Computed values

Calculations on Li2SrNb2O7 [I4/mmm] (-1% biaxial strain in the (001) plane) with PET-OMat-S (machine-learned potential) yield a volume of 12.3 Å³/atom. As measured, unstrained Li2SrNb2O7 (I4/mmm) has a volume of 11.76 Å³/atom (diffraction).
With PET-OMat-S (machine-learned potential), we obtain for rhombohedral InAlO3 [R3c, #161] (+2% isotropic strain within the (0001) plane) a volume of 10.8 Å³/atom.
With PBEsol, we obtain for tetragonal InNbO4 [I-4m2, #119] a volume of 13.9 Å³/atom. Experimentally, InNbO4 (P2/c) has a volume of 11.96 Å³/atom (diffraction).
Calculations on tetragonal Sr2InTaO6 [P4/mmm, #123] with SevenNet-0+D3(BJ) (machine-learned potential) yield a volume of 13.9 Å³/atom. In the lab, Sr2InTaO6 (C2/m) shows a volume of 13.61 Å³/atom (diffraction).